{"formula": "monoclinic titanium vanadium oxide Ti₃VO₆", "sg": "No. 6", "case": "uniaxial strain ε = +2% along [010]", "xc": "PBEsol", "volume per atom [Å3/atom]": 11}
{"formula": "hexagonal Au₆BSi₂", "sg": "No. 189", "xc": "PBE", "density of states N(E) averaged over approximately EF ± 0.2 eV [states/eV per atom]": 0.282}
{"formula": "antifluorite dimagnesium stannide", "sg": "No. 225", "case": "pressure: 1.5 GPa", "lab value": "Mg2Sn (antifluorite, Fm-3m) at ambient pressure: band gap = 0.21 eV (298 K)", "xc": "PBE0", "calculated bandgap [eV]": 0.8}
{"formula": "CdC6", "sg": "P6/mmm", "case": "at 1.5 GPa", "xc": "PBE", "remark": "doubtful: the k-mesh, or the interpolation on it, may be too coarse", "distance from carbon to the closest atom in its first coordination shell [Å]": 1.418, "largest C–ligand distance in the first coordination shell [Å]": 1.425}
{"formula": "orthorhombic Cd₂PbSeTe₂", "sg": "No. 44", "case": "pressure: 6 GPa", "xc": "PBEsol", "volume per atom [Å3/atom]": 32}
{"formula": "RuMoCN", "sg": "P-6m2", "case": "at 2 GPa", "xc": "PBEsol", "dilatation ΔV/V [%]": -0.568}
{"formula": "monoclinic Mn₂PBr", "sg": "No. 8", "case": "uniaxial strain ε = -2% along [100]", "xc": "r²SCAN", "density of states N(E) averaged over approximately EF ± 0.4 eV [states/eV per atom]": 0.194, "maximum local spin moment [μ_B]": 3.969}
{"formula": "monoclinic lanthanum lutetium aluminum oxide LaLu₅Al₂O₁₂", "sg": "No. 8", "xc": "r²SCAN", "electron effective mass m* [m_0]": 0.41}
{"formula": "monoclinic ordered Hf₀.₂₅Ti₀.₇₅Si", "sg": "No. 6", "case": "+2% biaxial strain parallel to (001), zero out-of-plane strain", "xc": "SevenNet-0 (machine-learned potential)", "strain energy per atom [meV per atom]": 12.36, "direction-averaged in-plane stress σip (positive for tension) [GPa]": 6.142}
{"formula": "HfTiGe2", "sg": "Cmmm", "case": "-1.5% uniaxial strain along [010]", "xc": "PBE", "density of states N(E) averaged over approximately EF ± 0.2 eV [states/eV per atom]": 0.506, "strain energy per atom [meV per atom]": 1.330, "uniaxial tensile stress (negative in compression) [GPa]": -1.512}
{"formula": "Al8AsP3Sb4", "sg": "R3m", "case": "at 1.5 GPa", "xc": "PBEsol", "dilatation ΔV/V [%]": -2.198}
{"formula": "rhombohedral scandium yttrium aluminum nitride Sc₂YAl₂N₅", "sg": "No. 166", "xc": "PBEsol", "remark": "without LO-TO splitting", "maximum zone-center phonon frequency (no LO-TO splitting) [cm^-1]": 703}
{"formula": "hexagonal tungsten tin molybdenum sulfide WSnMo₂S₈", "sg": "No. 187", "xc": "LDA", "density of states N(E) averaged over approximately EF ± 0.4 eV [states/eV per atom]": 0.100}
{"formula": "WMoSe2Te2", "sg": "P-6m2", "case": "+2.25% uniaxial strain along [1-100], other dimensions held", "xc": "LAK", "hole effective mass (harmonic mean over directions) [m_0]": 0.993}
{"formula": "3R-niobium(IV) sulfide", "xc": "PBE+D3(BJ)", "density of states N(E) averaged over approximately EF ± 0.2 eV [states/eV per atom]": 0.861, "average electron speed at the Fermi level [10⁵ m/s]": 2.495}
{"formula": "gray antimony (Sb)", "case": "uniaxial strain ε = +1.5% along [0001]", "lab value": "unstrained Sb (R-3m): volume = 30.20 Å³/atom (diffraction)", "xc": "PBE", "volume per atom [Å3/atom]": 32}
{"formula": "MoP", "sg": "P-6m2", "case": "-2% biaxial strain in the (0001) plane", "lab value": "unstrained MoP (P-6m2): volume = 14.35 Å³/atom (diffraction)", "xc": "WC", "volume per atom [Å3/atom]": 14}
{"formula": "orthorhombic ordered HfGa₀.₅Al₀.₅", "sg": "No. 65", "case": "(010) biaxial strain, ε = +1%", "xc": "LDA", "remark": "doubtful", "average electron speed at the Fermi level [10⁵ m/s]": 4.448}
{"formula": "monoclinic GeSiN₂O", "sg": "No. 8", "case": "(001) biaxial strain, ε = -2.4%", "xc": "GW (G₀W₀@PBEsol)", "calculated bandgap [eV]": 6.1}
{"formula": "tetragonal ordered Sn₀.₂₅Si₀.₂₅Ge₀.₅", "sg": "No. 115", "case": "uniaxial strain ε = +1.2% along [001]", "xc": "PET-MAD-S 1.6 (machine-learned potential)", "lowest zone-centre optic mode frequency (negative when imaginary) [cm^-1]": 48.79}
{"formula": "rock-salt germanium(II) sulfide", "xc": "PET-OMat-S (machine-learned potential)", "modulus of rigidity (Hill average) [GPa]": 37.43, "VRH-averaged elastic modulus E [GPa]": 93.97, "C11 [GPa]": 160.7, "C12 [GPa]": 15.66, "C44 [GPa]": 23.24, "VRH Poisson's ratio": 0.255}
{"formula": "CaF2-type nickel disilicide", "case": "+1.5% shear deformation between [001] and [110]", "xc": "PBE", "density of states N(E) averaged over approximately EF ± 0.2 eV [states/eV per atom]": 0.305, "average electron speed at the Fermi level [10⁵ m/s]": 6.778, "strain energy per atom [meV per atom]": 0.687, "shear stress σs [GPa]": 1.123}
{"formula": "SrZrO3", "sg": "Pm-3m", "case": "on the lattice of SrTiO3", "xc": "WC", "lowest zone-centre optic mode frequency (negative when imaginary) [cm^-1]": -174.3}
{"formula": "monoclinic lanthanum tantalum iron silicide LaTaFe₄Si₄", "sg": "No. 12", "xc": "PBE", "volume per atom [Å3/atom]": 14}